crystal & space group & system & expt. & method & remark & result \\
\hline
trigonal Mo$_{3}$Rh$_{2}$Pt & P3m1 & - & - & LDA & - & cell volume per atom 14.4 Å³ per atom \\
cubic MgSc$_{3}$O & Pm$\bar{3}$m & shear strain of +1.5% between the [110] and [001] directions & - & revTPSS & - & electronic DOS in a window of about ±0.2 eV centered on the Fermi energy 0.538 states/eV per atom; strain-induced change in total energy 0.955 meV atom⁻¹; shear stress 1.148 GPa \\
Ti3NbAl4 & C2/m & - & - & GGA-PBEsol & - & intrinsic resistivity at 300 K 25.3 micro-ohm cm \\
IrRhZnAl & F-43m & -2.4% biaxial strain in the (110) plane & - & GGA-PBEsol & - & electronic DOS in a window of about ±0.2 eV centered on the Fermi energy 0.244 states/eV per atom; mean carrier speed at the Fermi energy 9.181 10⁵ m/s; strain-induced change in total energy 22.25 meV atom⁻¹; mean in-plane stress σ$_{∥}$ (positive = tensile) -11.86 GPa \\
monoclinic Ta$_{3}$W$_{2}$Mo & P2/m & - & - & HSE & - & theoretical band gap E$_{g}$ 0.00 eV \\
L21 AuAgZn$_{2}$ & - & - & - & r2SCAN-L & - & theoretical band gap E$_{g}$ 0.00 eV \\
orthorhombic CaMgRh$_{2}$N$_{2}$ & Fmmm & - & - & GGA-PBEsol & - & heat of formation -0.45 eV/atom \\
ZrCr2SiC4 & P3m1 & on the lattice of TiCr2SiC4 & - & r²SCAN & without LO-TO splitting & highest optical phonon frequency at Γ 772 cm^-1 \\
tetragonal Ba$_{2}$TlVO$_{6}$ & I4/m & - & - & r2SCAN0+SOC & doubtful & theoretical band gap E$_{g}$ 3.66 eV \\
TaNb3AsBi3 & Pmm2 & - & - & HSE & - & cell volume per atom 21.2 Å³ per atom \\
tetragonal SrO & P4$_{2}$/mnm & - & SrO (phase not stated): band gap = 5.7 eV (indirect, approximate) & LDA & - & theoretical band gap E$_{g}$ 2.11 eV \\
Sn7Ge4Si & P3m1 & - & - & r²SCAN & - & cell volume per atom 29.7 Å³ per atom \\
YZrPd2Sb2 & P-3m1 & - & - & MACE-MPA-0 (machine-learned potential) & without LO-TO splitting & highest optical phonon frequency at Γ 186 cm^-1 \\
hexagonal Mg$_{7}$In & P$\bar{6}$m2 & - & - & PET-MAD-S 1.6 (machine-learned potential) & - & shear modulus (VRH average) 20.45 GPa; VRH-averaged elastic modulus E 52.41 GPa; c$_{11}$ 68.64 GPa; c$_{12}$ 29.51 GPa; c$_{13}$ 23.78 GPa; c$_{33}$ 68.51 GPa \\
triclinic ZnInGaS$_{3}$Te & P1 & - & - & GGA-PBEsol & - & heat of formation -0.59 eV/atom \\
tetragonal K$_{4}$GaBr$_{5}$ & I4 & (001) biaxial strain, ε = +1% & - & PET-MAD-S 1.6 (machine-learned potential) & - & cell volume per atom 36.3 Å³ per atom \\
orthorhombic KAuH$_{2}$ & Immm & - & - & r²SCAN & - & m$_{h}$* (harmonic average over directions) 0.534 m0 \\
triclinic Al$_{4}$S$_{2}$TeSe$_{3}$ & P1 & - & - & SCAN+rVV10 & - & heat of formation -0.97 eV/atom \\
Co2NiSi3P6 & C2 & - & - & HSE & doubtful & theoretical band gap E$_{g}$ 0.30 eV \\
Ti4N2PSe & P-6m2 & - & - & TPSS & - & theoretical band gap E$_{g}$ 0.00 eV \\
tetragonal Mg$_{2}$Sc$_{2}$Ni & I4/mmm & (001) biaxial strain, ε = -1% & - & rSCAN & - & electronic DOS in a window of about ±0.2 eV centered on the Fermi energy 0.526 states/eV per atom \\
MgGeP2 & P-4m2 & -1% uniaxial strain along [100] & unstrained MgGeP2 (sphalerite, F-43m): band gap = 2.0 eV & EV93 & - & theoretical minimum direct energy gap 0.725 eV \\
triclinic TiAgF$_{6}$ & P$\bar{1}$ & - & volume = 14.10 Å³/atom (diffraction) & GGA-PBEsol & - & cell volume per atom 14.6 Å³ per atom \\
Sr2ScO3H & I4mm & - & - & GGA-PBEsol & - & static k value 43.7 \\
cubic Ra$_{2}$YPO$_{6}$ & Fm$\bar{3}$m & - & - & GGA-PBEsol & doubtful & m$_{h}$* (harmonic average over directions) 2.230 m0 \\
tetragonal Mg$_{2}$ZnN$_{2}$ & I4/mmm & uniaxially strained by +2% along [100] & - & PET-OMAD-S (machine-learned potential) & - & strain-induced change in total energy 3.319 meV atom⁻¹; σ$_{uniaxial}$ (tensile > 0) 4.365 GPa \\
zinc-blende ZnSe & F-43m & at 2 GPa & ZnSe (zincblende, F-43m) at ambient pressure: static permittivity = 9.2 & LDA & - & static k value 9.8 \\
LaBiRuAlO6 & R3 & at 12 GPa & - & WC & - & cell volume per atom 11.0 Å³ per atom \\
cubic NbW$_{2}$ & Fd$\bar{3}$m & - & - & GGA-PBEsol & - & cell volume per atom 17.1 Å³ per atom \\
orthorhombic Zn$_{2}$In & Cmcm & - & - & vdW-DF3-opt1 & - & heat of formation 0.12 eV/atom \\
trigonal Pt$_{2}$Ag & P$\bar{3}$m1 & - & - & MS0 & - & cell volume per atom 15.2 Å³ per atom \\
monoclinic Y$_{4}$S$_{4}$TeSe & C2/m & - & - & HSE & - & lowest zone-centre optic mode frequency (negative when imaginary) 16.01 cm^-1 \\